ilmenite (TiFeO3) | HSE06 hybrid DFT | max. atomic spin moment ms: 3.680 μ_B; vs experiment: ordered moment 4 μB (for Fe, approximate, neutron diffraction)
rhombohedral CaZrO3 (space group No. 148) | rigid-ion Morse (force field) | VRH shear modulus G: 60.93 GPa | Young's modulus (Voigt–Reuss–Hill average): 159.9 GPa | structural energy difference relative to the Pm-3m form: -59.97 meV per atom | VRH Poisson's ratio: 0.312 | longitudinal acoustic velocity (polycrystalline average): 7.227 km s⁻¹ | transverse elastic wave velocity in the polycrystal: 3.774 km s⁻¹; vs experiment: CaZrO3 (Pnma): Young's modulus 180 GPa (ceramic)
orthorhombic TaCoCu (space group No. 63), [001]–[010] shear strain: +3% | DFT (PBEsol) | average nearest-neighbor distance: 2.473 Å | minimum first-shell coordination distance d_min of Cu: 2.324 Å | longest center-to-vertex distance in the Cu coordination polyhedron: 2.403 Å
tetragonal Fe2Co2N (space group No. 123), pressurized to 10 GPa | DFT (PBE) | mean atomic volume: 10 Å³ per atom
Nb2W3 (space group Fmmm) | DFT (PBEsol) | longest center-to-vertex distance in the W coordination polyhedron: 3.212 Å
rhombohedral ordered YTe0.5Se0.5 (space group No. 166) | DFT (PBEsol) | mean atomic volume: 26 Å³ per atom
GaAlSb2 (space group Cm), -0.8% uniaxial strain along [001] | DFT (PBE) | orientationally averaged effective hole mass (harmonic average): 0.141 m_0
alpha-ZrSi (space group Pnma) | DFT (PBEsol) | cell length a: 6.944 Å | cell length b: 3.772 Å | cell parameter along the c axis: 5.279 Å | volumetric mass density: 5.731 g cm⁻³ | average nearest-neighbor distance: 2.587 Å | minimum first-shell coordination distance d_min of Si: 2.458 Å; vs experiment: a = 6.968, b = 3.778, c = 5.291 Å (diffraction, on the paper's own axes), density 5.65 g/cm³ (FeB type, x-ray)
hexagonal ZrSiC2 (space group No. 186) | DFT (PBE) | frequency of the lowest Γ-point optical mode (negative values denote imaginary frequencies): 20.41 cm^-1
tetragonal Co2ZrSi2 (space group No. 139) | DFT (PBE) | electronic density of states near the Fermi level (within about 0.2 eV): 0.500 states/eV per atom
PbRu3O8 (space group Cmmm), -0.5% biaxial strain in the (001) plane | r2SCAN meta-GGA | electronic density of states near the Fermi level (within about 0.4 eV): 0.580 states/eV per atom
NiAs-type CrTe, ferromagnetic order | DFT (PBE) (remark: doubtful: it includes the strain energy of another functional's geometry) | ΔHf: 0.0 eV/atom
orthorhombic TaSiCSn (space group No. 25) | r2SCAN meta-GGA | average Fermi velocity: 4.025 10⁵ m/s
orthorhombic BaScInSi2 (space group No. 65), +2.4% (001) biaxial strain | DFT (PBE) (remark: doubtful) | E_strained − E_unstrained: 3.928 meV per atom
trigonal PbSn2C3 (space group No. 156) | DFT (PBE) | bulk modulus K: 103 GPa
NaLiTa2O6 (space group R32) | r2SCAN meta-GGA (remark: doubtful: it includes the strain energy of another functional's geometry) | ΔHf: -2.9 eV/atom
rhombohedral InAlSe3 (space group No. 148) | PET-OMAD-S (machine-learned potential) | elastic tensor component C44: 18.32 GPa | VRH Poisson's ratio: 0.339 | longitudinal acoustic velocity (polycrystalline average): 4.362 km s⁻¹ | transverse elastic wave velocity in the polycrystal: 2.153 km s⁻¹ | elastic Debye temperature θD: 253.8 K
tetragonal Sr2ZrSnO6 (space group No. 83) | rigid-ion Morse (force field) | mean atomic volume: 14 Å³ per atom
tetragonal BaPbSn2O6 (space group No. 123) | r2SCAN meta-GGA (remark: doubtful) | orientationally averaged effective hole mass (harmonic average): 1.481 m_0
tetragonal ordered Si0.5Ge2.5N4 (space group No. 82), +2% (001) biaxial strain | PET-OMAD-S (machine-learned potential) | E_strained − E_unstrained: 6.846 meV per atom | mean in-plane stress σ∥ (positive = tensile): 5.024 GPa
tetragonal Ba2InNbO6 (space group No. 123), -1% (001) biaxial strain | vdW-DF2 (remark: doubtful: the gap is so narrow that the bands may be inverted) | orientationally averaged effective hole mass (harmonic average): 0.655 m_0
hexagonal W3ReS4Se4 (space group No. 187) | PBE+D3(BJ) | ΔHf: -0.6 eV/atom
GeSiO4 (space group Cmmm), +0.8% uniaxial strain along [100] | PBE+D3 | calculated direct band gap: 2.493 eV
KCrP2S7 (space group C2) | DFT (PBE) | cell length a: 8.641 Å | cell length b: 9.791 Å | cell parameter along the c axis: 6.592 Å | volumetric mass density: 2.265 g cm⁻³ | average nearest-neighbor distance: 2.208 Å | ∠(a, c) of the conventional cell: 97.05 deg; vs experiment: a = 8.515, b = 9.585, c = 6.305 Å (X-ray diffraction, on the paper's own axes)
cubic K2NbBiO6 (space group No. 225) | DFT (PBEsol) (remark: doubtful) | orientationally averaged effective hole mass (harmonic average): 1.437 m_0
rhombohedral Ba2LaTaO6 (space group No. 148), +3% (0001) biaxial strain | PW91 (remark: doubtful) | orientationally averaged effective hole mass (harmonic average): 2.648 m_0
trigonal MgCdNF (space group No. 156), -1.5% (0001) biaxial strain | DFT (PBEsol) | cell length a: 3.457 Å | cell parameter along the c axis: 5.820 Å | volumetric mass density: 4.679 g cm⁻³ | average nearest-neighbor distance: 2.043 Å | minimum first-shell coordination distance d_min of F: 2.036 Å | longest center-to-vertex distance in the F coordination polyhedron: 2.036 Å
monoclinic Mo2CoS4 (space group No. 12) | GFN1-xTB (tight binding) | electronic density of states near the Fermi level (within about 0.2 eV): 0.737 states/eV per atom
tetragonal Mn3IrN (space group No. 115) | HSE06 hybrid DFT | calculated E_gap: 0.0 eV
hexagonal LiZn7 (space group No. 187) | MACE-MPA-0 (machine-learned potential) | elastic tensor component C44: 24.51 GPa | VRH Poisson's ratio: 0.361 | longitudinal acoustic velocity (polycrystalline average): 3.516 km s⁻¹ | transverse elastic wave velocity in the polycrystal: 1.638 km s⁻¹ | elastic Debye temperature θD: 224.2 K
orthorhombic ordered PbZr0.5Ti0.5O3 (space group No. 25) | HSE06 hybrid DFT | calculated E_gap: 3.5 eV
monoclinic ordered Sn1.5Ge0.5SiN4 (space group No. 6), +1% (100) biaxial strain | DFT (PBE) | E_strained − E_unstrained: 1.608 meV per atom | mean in-plane stress σ∥ (positive = tensile): 1.983 GPa